compound; symmetry; case; theory; remark; result; expt.
AlInS3; P6_3/mmc, no. 194; uniaxially strained by +1% along [11-20]; LDA; -; cell volume per atom 20.0 A^3/atom; -
Ba2LaNbO6; C2/m, no. 12; (010)-plane biaxial strain: -2.4%, cell clamped out of plane; HSE03; -; calculated direct band gap 4.506 eV; -
NbO6Sr2Ti; P4/mmm, no. 123; +1.6% uniaxial deformation along [100], cell otherwise fixed; MACE-MPA-0 (machine-learned potential); -; "energy difference ΔE with respect to the unstrained lattice 3.207 meV atom⁻¹; uniaxial stress σ (positive in tension) 4.800 GPa"; -
ordered Ga0.375Al0.625N; P3m1, no. 156; P3m1 ordered phase, 12% dissimilar pairs; WC; doubtful: it includes the strain energy of another functional's geometry; relative energy vs. the P3m1 ordering with 38% heteroatomic pairs -0.390 meV atom⁻¹; -
CdMg2O4Zn; P3m1, no. 156; P3m1 ordered phase, 20% dissimilar pairs; PBE; -; relative energy vs. the P3m1 ordering with 40% heteroatomic pairs 3.697 meV atom⁻¹; -
BiCl4Li; C2/m, no. 12; -; PET-MAD-S 1.6+D3(BJ) (machine-learned potential); -; cell volume per atom 25.5 A^3/atom; -
titanium(IV) oxide; Fd-3m, no. 227; -; PET-MAD-S 1.6 (machine-learned potential); -; cell volume per atom 24.2 A^3/atom; TiO2 (P42/mnm): volume = 10.40 Å³/atom (diffraction)
H8HfTiV4; I-4, no. 82; pressurized to 16 GPa; LAK; -; calculated bandgap energy 0.00 eV; -
sodium bismuth disulfide; I4_1/amd, no. 141; -; vdW-DF-cx; -; ΔE relative to R-3m 35.16 meV atom⁻¹; -
ScYGaN3; P3m1; -; PET-OMAD-S (machine-learned potential); -; wavenumber of the lowest-lying optical phonon at the Brillouin zone centre (negative if imaginary) 94.77 cm⁻¹; -
MgRuSn4; I4/mcm; +1.2% biaxial strain in the (001) plane; PBE; doubtful; electronic DOS in a window of about ±0.4 eV centered on the Fermi energy 0.276 states/eV per atom; -
In2N5Sc2Y; R-3m, no. 166; +0.8% isotropic strain within the (0001) plane; PBEsol; -; cell volume per atom 12.5 A^3/atom; -
lead zirconate titanate 50/50; Pmm2, no. 25; +1.5% isotropic strain within the (010) plane; MACE-MPA-0 (machine-learned potential); doubtful: it relaxed to a cell whose proportions differ from the given one's by over 8%; cell volume per atom 15.0 A^3/atom; -
NbPtSe4; P2/m, no. 10; pressurized to 8 GPa; r²SCAN+D3(BJ); -; cell volume per atom 19.6 A^3/atom; -
orthorhombic yttrium orthochromite; -; +1.2% shear, axes [100] and [001]; PBE+U; not the ground state; net magnetization 0.60 Bohr magnetons per atom; -
C2GeZnZr4; P-6m2, no. 187; -; PBE; -; cell volume per atom 16.8 A^3/atom; -
SnSi3C2Ge2; Pm; at 5 GPa; GFN1-xTB (tight binding); doubtful: it relaxed to a cell whose proportions differ from the given one's by over 8%; electronic DOS in a window of about ±0.2 eV centered on the Fermi energy 0.212 states/eV per atom; -
Mg3Na2P2S; P4/mmm, no. 123; -; r2SCAN; -; cell volume per atom 18.9 A^3/atom; -
Fe2NiPt; Pmmm, no. 47; -; PET-OMat-S (machine-learned potential); -; cell volume per atom 11.8 A^3/atom; -
w-BN; P63mc; +2% biaxial strain in the (11-20) plane; PBEsol+D3(BJ); -; "energy difference ΔE with respect to the unstrained lattice 14.63 meV atom⁻¹; average in-plane stress (tensile positive) 19.57 GPa"; -
wurtzite beryllium monoxide; P6_3mc, no. 186; uniaxially strained by -1.5% along [0001]; PBEsol; -; average transverse strain 0.255 %; -
Ru; Fm-3m; -; PBE; -; "c44 248.4 GPa; Poisson's ratio ν_H in the Hill approximation 0.248; aggregate compressional wave velocity V_P 6.787 km/s; transverse sound velocity v_t of the polycrystalline aggregate 3.930 km/s; Debye temperature Θ_D from the average sound velocity 541.2 K"; "Ru (P63/mmc): longitudinal speed of sound = 6530 m/s, or 6.53 km/s, transverse speed of sound = 3.93 km/s (single crystal, 295 K), Debye temperature = 600 K (0 K); Ru (hcp, P63/mmc): Poisson's ratio = 0.251"
ordered In0.5Ga0.5S; R3m, no. 160; -; PBE+D3(BJ); -; "c13 11.50 GPa; c33 36.42 GPa; c44 11.58 GPa"; -
alpha-gallium(III) phosphate; -; +2% isotropic strain within the (0001) plane; HSE06@PBE; -; calculated direct band gap 6.364 eV; unstrained GaPO4 (P3121): band gap = 7.1 eV
α-trisilicon tetranitride; -; uniaxially strained by +1.6% along [0001]; PBE; -; calculated direct band gap 4.871 eV; unstrained Si3N4 (P31c): optical gap = 5.6 eV (powder, diffuse reflectance edge)
Ag6AlSb; Pmm2, no. 25; -; PBEsol; -; electronic DOS in a window of about ±0.2 eV centered on the Fermi energy 0.278 states/eV per atom; -
Cd3ZnS4; Cmmm; -; AM05; -; formation energy per atom -0.60 eV/atom; -
ordered ZnS0.75Te0.25; Cm, no. 8; -2% isotropic strain within the (001) plane; r2SCAN; -; "longest Zn–X distance (X = first-shell neighbor) 2.562 Å; out-of-plane strain ε_⊥ for the (001) orientation 1.798 %"; -
Ni3Pd; Cmmm, no. 65; -1.2% isotropic strain within the (100) plane; MACE-MPA-0 (machine-learned potential); -; "energy difference ΔE with respect to the unstrained lattice 3.985 meV atom⁻¹; average in-plane stress (tensile positive) -4.415 GPa"; -
Mo3Nb; Cmmm, no. 65; -; PBEsol; -; wavenumber of the lowest-lying optical phonon at the Brillouin zone centre (negative if imaginary) 108.9 cm⁻¹; -
berthierite (FeSb2S4); Pnma; +1.2% biaxial strain in the (001) plane; r2SCAN; -; "cell parameter a 11.43 Å; b 3.687 Å; c 13.69 Å; calculated density 4.922 g/cm^3; mean nearest-neighbor separation 2.369 Å; shortest Fe–neighbor distance in the first coordination shell 2.253 Å"; "FeSb2S4 (orthorhombic berthierite, Pnma): a = 11.385, b = 3.765, c = 14.147 Å (Pnma setting, powder XRD, on the paper's own axes); unstrained FeSb2S4 (berthierite, Pnma): density = 4.64 g/cm³"
ReS4W; P-6m2, no. 187; with the lattice vectors of WReSe4; LDA; -; electronic DOS in a window of about ±0.2 eV centered on the Fermi energy 0.455 states/eV per atom; -